Computed values

crystal; space group; case; functional; calculated band gap [eV]; experiment
scheelite-type BaMoO4; I41/a; on the r2SCAN structure; QSGW with the vertex; 7.31; band gap 4.43 eV (Urbach fit of absorption edge)
hexagonal BiTeCl; P6_3mc, No. 186; -; PBE; 1.49; band gap 0.7 eV (polar hexagonal layered, optical spectroscopy)
rhombohedral ScCl3; R-3, No. 148; -; r²SCAN; 4.25; -
Pb4(BO3)2(SO4); P21/c; on the r2SCAN structure; G0W0 from r2SCAN; 5.02; band gap 4.03 eV (monoclinic)